Computed values

TlAlF₄ in P4/mmm, +3% strain along the [001] axis, no transverse cell relaxation
functional: DFT-r2SCAN
calculated direct band gap: 4.807 eV

LaYO₃ in P3m1
functional: revPBE
calculated direct band gap: 4.534 eV

TaWMo2S8 in Pmm2, -1.6% uniaxial strain along [001]
functional: PBE+D3(BJ)
density of states within about 0.4 eV of the Fermi energy: 0.233 states/eV per atom
elastic strain energy: 3.211 meV atom⁻¹
uniaxial normal stress (compression negative): -3.568 GPa

Ge₂HfSiN₄O₂ in P1, +2% strain along the [010] axis, no transverse cell relaxation
functional: HSE06@PBE
calculated band gap Eg: 4.00 eV

I-AuBr, (001)-plane biaxial strain: +3%, cell clamped out of plane
functional: MACE-MPA-0+D3(BJ) (machine-learned potential)
elastic strain energy: 5.502 meV atom⁻¹
average in-plane stress (σxx + σyy)/2 (tensile > 0): 0.962 GPa

rhombohedral Ba₂BiTaO₆, +2% strain along the [0001] axis, no transverse cell relaxation
functional: optB88-vdW
calculated direct band gap: 2.733 eV
expt.: Ba2BiTaO6 (R-3): band gap = 3.2 eV (film, 40 nm, optical absorption)

ThCr2Si2-type BaRh₂As₂
functional: DFT-PBEsol
density of states within about 0.2 eV of the Fermi energy: 0.654 states/eV per atom
free-carrier plasma energy averaged over all directions: 4.115 eV
ab-plane unscreened plasma frequency: 4.068 eV
bare c-axis plasma frequency ωp,c: 4.207 eV
(ρλ)_avg over directions: 14.39 10⁻¹⁶ Ω m²
in-plane ρλ product: 14.25 10⁻¹⁶ Ω m²

TiTaO₄ in Cmmm
functional: DFT-PBE
net spin moment: 0.09 μB per atom

MgO, (111) in-plane biaxial strain of +1.5%
functional: DFT (LDA)
elastic strain energy: 5.084 meV atom⁻¹
average in-plane stress (σxx + σyy)/2 (tensile > 0): 5.922 GPa

MgZnO₂ in Cm
functional: PET-OMat-S+D3(BJ) (machine-learned potential)
cell volume per atom: 12.0 Å^3/atom

W₂Se₃S, atomically thin sheet, both in-plane lattice constants changed by +4.8%
functional: DFT-PBE
remark: doubtful
ionization potential: 5.01 eV

InGaAlP₃ in P3m1
functional: GFN1-xTB (tight binding)
bulk modulus: 71 GPa